Simulation summary

rVV10 predicts that a neutral Ti-on-Pd antisite in TiPdTe4 [P-3m1] (24-atom cell, from the pure elements) has a defect formation energy of -0.73 eV.

PET-OMat-S (machine-learned potential) predicts that beryllium at the aluminum position (BeAl) (next to 4 As) in Al3InAs3Sb [Pm] (substitution level 1/12) has a substitution energy of 0.88 eV.

SG4 gives TaZr4Hf3N8 [R-3m] a density of states within about 0.4 eV of the Fermi level of 0.317 states/eV per atom.

HSE06 gives rhenium at the tantalum position (ReTa) in TaLi7O6 [R3] (substitution level 1/4) a calculated widest gap near the Fermi level of 2.048 eV, a calculated gap between filled and empty levels of 1.703 eV, a net spin moment of the cell of 2 μB and a largest spin moment on one atom of 1.622 μB.

PBEsol gives the (100) face of Sn3RuSr [I4mm] (9.6 Å thick) a surface energy of 0.84 J/m².

HSE06 gives the (100) face of ZnPt3Ti2 [C2/m] (8.2 Å thick) a work function of 4.10 eV.

PBEsol predicts that Ag3Pd4 [Immm] has a density of states within about 0.4 eV of the Fermi level of 0.920 states/eV per atom, a shear modulus (Hill average) of 54.51 GPa, a Young's modulus (Hill average) of 147.2 GPa, a Poisson's ratio (Hill average) of 0.350, a longitudinal speed of sound in a polycrystal of 4.523 km/s and a transverse speed of sound in a polycrystal of 2.171 km/s.

PBEsol predicts that AlIn2N2As [Imm2] (remark: without LO-TO splitting) has a top optical phonon of 658 cm⁻¹.

r2SCAN+D3(BJ) gives a sheet of ZrSn3Se8 [P2/m] (2 layers) (remark: doubtful: the cell may not be fully relaxed) an electron affinity of 5.83 eV.

HISS+SOC gives CsHO [Pnma] a calculated widest gap near the Fermi level of 6.267 eV and a calculated gap between filled and empty levels of 6.267 eV.

r2SCAN predicts that XA-type CoFe2Si has a net moment of 1.29 μB per atom. In the lab, it shows a saturation moment per atom of 1.3 μB (polycrystal, 1.8 K, SQUID magnetometry).

r2SCAN predicts that the (010) face of Ir5Mn [Cmmm] (5.7 Å thick) (remark: doubtful: it includes the strain energy of another functional's geometry) has a surface energy of 2.89 J/m².